Simulation summary

Within r²SCAN, Ru3CuAl4 [Pmmm] is found to have an electron-phonon coupling constant λ of 0.135 and an electrons' mean free path at 300 K of 28.48 nm.

Within GGA-PBEsol, beryllium telluride (BeTe) [F4̄3m] is found to have a mean lattice thermal conductivity at 300 K of 86.55 W/(m K) and a mean lattice thermal conductivity at 300 K with a single isotope of each element of 177.6 W/(m K).

Within MS1, BaAu₂In intermetallic [R3̄m] is found to have a density of states within about 0.2 eV of the Fermi level of 0.429 states/eV per atom and a mean Fermi velocity of 7.560 10⁵ m/s.

Within GGA-PBEsol, BaLaIn₄ intermetallic [P6/mmm] is found to have an elastic Debye temperature of 190.9 K.

Within HSE06, MnAgZnIn intermetallic [P4mm] (remark: doubtful: it relaxed to a cell whose proportions differ from the given one's by over 8%; without LO-TO splitting) is found to have a highest zone-center phonon frequency of 179 cm⁻¹.

the tantalum tungsten nitride TaW₄N₅ [Amm2] was studied in GGA-PBEsol, where its bulk modulus equals 397 GPa.

niobium metal (Nb) [Fddd] was studied in GGA-PBEsol, where its volume equals 17.8 Å³ per atom. Experiment gives Nb (Im-3m) a volume of 18.07 Å³/atom (diffraction).

In2Ga3As3Bi2 [R3m] (on the lattice of In2Ga3As3Sb2) was studied in r²SCAN, where its density of states within about 0.2 eV of the Fermi level equals 0.086 states/eV per atom.